DFT results

PBEsol gives Mg$_2$CdZnTe$_4$ (P3m1) (P3m1 order with 20% unlike pairs) a volume of 32.2 Å³/atom. PBE+D3(BJ) predicts that HfSe2 (P-3m1) (at 2 GPa) has a volume of 23.1 Å³/atom. PET-OMat-S (machine-learned potential) predicts that YScGaN3 (Imm2) has a volume of 12.2 Å³/atom. In the lab, unstrained KBSi2O6 (P212121) shows a volume of 12.23 Å³/atom (diffraction). r²SCAN predicts that KBSi2O6 (P212121) (+3% uniaxial strain along [001]) has a volume of 12.5 Å³/atom. PBE predicts that tungsten trisulphide (WS$_3$) (Cmcm) has a volume of 43.4 Å³/atom. In experiments on unstrained SiO2 (P3221), the volume is 12.56 Å³/atom (diffraction). Tersoff (force field) gives α-quartz silicon dioxide (P3$_2$21) (-0.5% biaxial strain in the (0001) plane) a volume of 13.7 Å³/atom. PBEsol gives Pb$_3$ZrTi$_2$O$_9$ (P4mm) (-1% biaxial strain in the (001) plane) a volume of 13.1 Å³/atom. When unstrained TiCu (P4/nmm) is measured, the volume is 14.22 Å³/atom (diffraction). EAM (force field) gives gamma-TiCu (-0.5% biaxial strain in the (100) plane) a volume of 14.8 Å³/atom. When unstrained CuGaS2 (I-42d) is measured, the volume is 18.75 Å³/atom (diffraction). PET-OMat-S (machine-learned potential) gives CuGaS2 (P3m1) (-2% biaxial strain in the (0001) plane) a volume of 18.8 Å³/atom. LDA predicts that NiGaAs (F$\bar{4}$3m) has a volume of 14.8 Å³/atom. PBE predicts that ScVC2 (R-3m) (+1.5% biaxial strain in the (0001) plane) has a volume of 10.7 Å³/atom. r²SCAN gives cubic caesium antimonide a volume of 49.0 Å³/atom.